Simulation summary

Pt4TiGa3Ge4 (space group P-43m) by GGA-PBEsol => E_form -0.6 eV atom⁻¹
GaAlBP3 (space group P3m1), at 8 GPa by GGA-PBEsol => average volume per atom 16 Å³/atom
orthorhombic La2InGa3Al4 (space group Amm2, No. 38), under uniaxial strain of +0.8% in the [001] direction by SevenNet-l3i5 (machine-learned potential) => strain energy E_s 0.224 meV per atom, uniaxial stress (tension positive) 0.414 GPa
tetragonal In4NPAs2 (space group P-42m, No. 111) by r²SCAN => lowest Γ-point phonon frequency excluding acoustic modes (imaginary reported as negative) 62.33 cm-1
orthorhombic BiSeCl (space group Pmmn, No. 59) by r2SCAN+rVV10+SOC => average volume per atom 30 Å³/atom
tetragonal Ba3PtO4 (space group I4/mmm, No. 139) by LDA => average volume per atom 17 Å³/atom
Rb2Ca2SbBi (space group P4mm), on the lattice of K2Ca2SbBi by GGA-PBEsol => static dielectric constant κ 11
NbRu5 (space group Cmmm), on the lattice of NbNi5 by MACE-MPA-0 (machine-learned potential) (remark: without LO-TO splitting) => highest-frequency Γ mode without LO–TO splitting 332 cm-1
tetragonal Ni4CuAl3 (space group P4/mmm, No. 123) by r²SCAN => computed energy band gap 0.0 eV
orthorhombic La2AuAg3 (space group Pmm2, No. 25), at 2 gigapascals by GGA-PBEsol => electronic density of states near the Fermi level (within about 0.2 eV) 0.864 states/eV per atom
orthorhombic Mn5Ga (space group Cmmm, No. 65) by PET-OMat-S (machine-learned potential) => B_0 83 GPa
cubic Ra2YSbO6 (space group Fm-3m, No. 225) by HSE (remark: doubtful) => hole conductivity effective mass (directional harmonic mean) 1.457 m0
monoclinic K2Cd2OSe2 (space group C2/m, No. 12), +1.5% (010) biaxial strain by r²SCAN => lowest Γ-point phonon frequency excluding acoustic modes (imaginary reported as negative) 61.08 cm-1
Ca2AlNbO6 (space group Fm-3m) by vdW-DF-cx => hole conductivity effective mass (directional harmonic mean) 1.147 m0, G_H 116.5 GPa, aggregate Young's modulus Y (VRH) 289.2 GPa, second-order elastic constant C11 351.0 GPa, second-order elastic constant C12 104.2 GPa, second-order elastic constant C44 112.1 GPa
MnP-type VS by CHGNet 0.3.0 (machine-learned potential) => lowest Γ-point phonon frequency excluding acoustic modes (imaginary reported as negative) 117.4 cm-1
tetragonal HfTiNbAu (space group P4mm, No. 99) by WC => E_form -0.3 eV atom⁻¹
tetragonal CsMgAs (space group P4/nmm, No. 129) by HSEsol => computed minimum direct energy gap 1.863 eV
tetragonal Mn2GaBi3 (space group P-4m2, No. 115) by r2SCAN+rVV10 => E_form 0.1 eV atom⁻¹
orthorhombic Li4Br2IClF4 (space group Amm2, No. 38) by GGA-PBEsol => E_form -1.9 eV atom⁻¹
Sr8N4Se (space group F-43m) by HSE => mass per unit volume 3.776 g/cm^3, average distance from each atom to its closest neighbor 2.663 angstrom, lattice parameter a 11.37 angstrom, average distance d_avg from Sr to the 3 nearest atoms 2.646 angstrom
monoclinic Cd5ZnSe4Te2 (space group Cm, No. 8) by r²SCAN => computed energy band gap 0.9 eV
rhombohedral ReB2 (space group R-3m, No. 166) by r2SCAN+SOC => average volume per atom 9 Å³/atom [experiment: ReB2 (P63/mmc): volume 9.08 Å³/atom (diffraction)]
tetragonal AgGa2PSe2 (space group I-4m2, No. 119) by r²SCAN => average volume per atom 23 Å³/atom
monoclinic FeCr2S4 (space group C2/m, No. 12), at 12 gigapascals by r2SCAN+rVV10 => electronic density of states near the Fermi level (within about 0.2 eV) 0.481 states/eV per atom
monoclinic LaLuNb2O8 (space group Cm, No. 8), +1% (001) biaxial strain by HISS => computed minimum direct energy gap 5.274 eV
orthorhombic TaPt2Cu (space group Pmmm, No. 47) by HSE (remark: without LO-TO splitting) => highest-frequency Γ mode without LO–TO splitting 194 cm-1
rhombohedral Ag2SnGeBr6 (space group R3, No. 146), under uniaxial strain of -1.5% in the [0001] direction by r²SCAN => strain energy E_s 0.212 meV per atom, uniaxial stress (tension positive) -0.136 GPa
tetragonal Mg2SSe (space group P-4m2, No. 115), under uniaxial strain of +1.2% in the [001] direction by HSE => computed energy band gap 3.8 eV
Mo2SSeTe2 (space group R3m) by LDA => B_0 55 GPa
hexagonal GeC (space group P-6m2, No. 187) by LDA => computed energy band gap 0.4 eV
monoclinic Y6N3S2O (space group C2/m, No. 12) by GGA-PBEsol => electronic density of states near the Fermi level (within about 0.4 eV) 0.267 states/eV per atom, G_H 88.42 GPa, aggregate Young's modulus Y (VRH) 218.3 GPa, ν_H 0.234, aggregate compressional wave velocity V_P 6.733 km s⁻¹, speed of sound (shear waves, polycrystal) 3.966 km s⁻¹
tetragonal TlAlS2 (space group I-4m2, No. 119) by GGA-PBEsol => average volume per atom 22 Å³/atom